Simulation summary

At the r²SCAN level, AlGa3Sb4 [C2221] shows a theoretical width of the largest electronic gap close to EF of 0.696 eV and a theoretical electronic gap between occupied and empty levels of 0.696 eV.
According to r2SCAN+rVV10, bismuth on the titanium site in TiCr2NiO6 [R3] (on 1 of 4 sublattice sites) has a theoretical width of the largest electronic gap close to EF of 0.872 eV and a theoretical electronic gap between occupied and empty levels of 0.699 eV.
At the HSEsol level, Rb4HCl3 [Cmmm] shows a theoretical width of the largest electronic gap close to EF of 4.553 eV and a theoretical electronic gap between occupied and empty levels of 4.553 eV.
According to DD-RSH-CAM, Se substituting for Zn in stannite Cu2ZnGeS4 [I-42m] (1 in 4) has a theoretical width of the largest electronic gap close to EF of 1.847 eV and a theoretical electronic gap between occupied and empty levels of 1.847 eV. When undoped Cu2ZnGeS4 (stannite, I-42m) is measured, the band gap is 2.25 eV (300 K, direct).
According to r2SCANh, P substituting for O (4-fold site) in CaTiO3 [Imma] (1 in 24) has a theoretical width of the largest electronic gap close to EF of 1.567 eV, a theoretical electronic gap between occupied and empty levels of 1.567 eV, a total magnetic moment per cell of 1 μ_B and a max. atomic spin moment ms of 0.435 μ_B. Experiment gives undoped CaTiO3 (perovskite, Pnma) a band gap of 3.5 eV (approximate).
At the r2SCAN+D3(BJ) level, neutral gallium on the aluminum site in AlGa3NAs3 [Pmm2] (32-atom simulation cell) shows a theoretical width of the largest electronic gap close to EF of 0.315 eV and a theoretical electronic gap between occupied and empty levels of 0.315 eV.
According to HISS, zinc on the aluminum site in Al2CaB2O7 [R32] (on 1 of 8 sublattice sites) (remark: doubtful: the run may have ended in a false, metastable or unconverged electronic or spin state) has a theoretical width of the largest electronic gap close to EF of 6.566 eV, a theoretical electronic gap between occupied and empty levels of 0.000 eV and a max. atomic spin moment ms of 0.634 μ_B.
According to HSE, a neutral missing oxygen atom (next to 1 Cd, 2 Mg and 3 Zn) in Zn2CdMgO4 [P2/m] (32-atom simulation cell) has a theoretical width of the largest electronic gap close to EF of 2.062 eV and a theoretical electronic gap between occupied and empty levels of 2.062 eV.
At the DFT-LDA level, selenium on the tin site in tin(IV) sulfide (SnS2) [I41/amd] (on 1 of 8 sublattice sites) shows a theoretical width of the largest electronic gap close to EF of 0.871 eV and a theoretical electronic gap between occupied and empty levels of 0.871 eV. In experiments on undoped SnS2 (hexagonal, P-3m1), the band gap is 2.3 eV.
At the r²SCAN level, GaCd2AgSe4 [I-42m] shows a theoretical width of the largest electronic gap close to EF of 0.885 eV and a theoretical electronic gap between occupied and empty levels of 0.885 eV. In the lab, GaCd2AgSe4 (phase not stated) shows a band gap of 1.74 eV (77 K, approximate value).
At the mBEEF level, barium on the cesium site in CoK2CsO2 [I4/mmm] (on 1 of 5 sublattice sites) (remark: doubtful) shows a theoretical width of the largest electronic gap close to EF of 1.077 eV.
According to GGA-PBEsol, carbon on the oxygen site (site 1 of 2) in orthorhombic lanthanum gallium oxide [Pnma] (on 1 of 24 sublattice sites) (remark: doubtful) has a theoretical width of the largest electronic gap close to EF of 1.667 eV. Measurements on undoped LaGaO3 (Pnma) find a band gap of 4.4 eV.
According to r²SCAN, a neutral missing hydrogen atom in Zn-kapellasite (H6Cu3ZnO6Cl2) (36-atom simulation cell) has a theoretical width of the largest electronic gap close to EF of 1.277 eV and a theoretical electronic gap between occupied and empty levels of 0.068 eV.
According to HSE, a neutral copper interstitial in Zn2SSe [Pmc21] (32-atom simulation cell) has a theoretical width of the largest electronic gap close to EF of 2.334 eV and a theoretical electronic gap between occupied and empty levels of 0.000 eV.
According to r2SCAN+rVV10, SrHOI [P63mc] has a theoretical width of the largest electronic gap close to EF of 4.119 eV and a theoretical electronic gap between occupied and empty levels of 4.119 eV.
At the RS-DDH level, cesium on the potassium site in K2H4CdCr2O10 [P-1] (dopant: Cs, 25%) shows a theoretical width of the largest electronic gap close to EF of 5.925 eV and a theoretical electronic gap between occupied and empty levels of 5.925 eV.
At the GGA-PBEsol level, Co substituting for Ca in Ca2Al2O5 [Ima2] (1 in 8) shows a theoretical width of the largest electronic gap close to EF of 1.029 eV and a theoretical electronic gap between occupied and empty levels of 1.029 eV.
At the HSE level, Ni2CoRb2S4 [Fmmm] shows a theoretical width of the largest electronic gap close to EF of 2.200 eV, a theoretical electronic gap between occupied and empty levels of 2.200 eV and a max. atomic spin moment ms of 1.083 μ_B.
According to HSE, cesium on the potassium site in K2SiP2 [Ibam] (on 1 of 12 sublattice sites) has a theoretical width of the largest electronic gap close to EF of 1.968 eV and a theoretical electronic gap between occupied and empty levels of 1.968 eV.
According to r²SCAN, Pb5SSe3Te [I4mm] has a theoretical width of the largest electronic gap close to EF of 0.711 eV and a theoretical electronic gap between occupied and empty levels of 0.711 eV.
At the HSE level, a neutral hydrogen interstitial in Cd2KF5 [Immm] (32-atom simulation cell) shows a theoretical width of the largest electronic gap close to EF of 4.750 eV and a theoretical electronic gap between occupied and empty levels of 0.000 eV.
At the HSE level, a neutral missing magnesium atom in Cd3MgS2Se2 [R3m] (32-atom simulation cell) shows a theoretical width of the largest electronic gap close to EF of 1.573 eV, a theoretical electronic gap between occupied and empty levels of 0.000 eV, a total magnetic moment per cell of 2 μ_B and a max. atomic spin moment ms of 0.363 μ_B.
According to HSE, Br substituting for P in chalcopyrite CdSnP2 [I-42d] (1 in 16) has a theoretical width of the largest electronic gap close to EF of 0.715 eV and a theoretical electronic gap between occupied and empty levels of 0.715 eV. Measurements on undoped CdSnP2 (I-42d) find a band gap of 1.16 eV (300 K, reflectance spectra).
At the HISS level, neutral chlorine on the osmium site in TlOsCl6 [R-3m] (32-atom simulation cell) shows a theoretical width of the largest electronic gap close to EF of 2.389 eV, a theoretical electronic gap between occupied and empty levels of 2.389 eV, a total magnetic moment per cell of 3 μ_B and a max. atomic spin moment ms of 2.050 μ_B.